Q: What does HSE06 hybrid DFT give for SrCuAlN (strontium copper aluminum nitride) in P4/nmm?
A: The formation energy per atom is -0.5 eV per atom.

Q: What does GGA-PBEsol give for tetragonal TiBaO<sub>3</sub> in P4mm?
A: The V/N is 13 Å³ per atom.
In experiments on it, the volume is 12.86 Å³/atom (diffraction).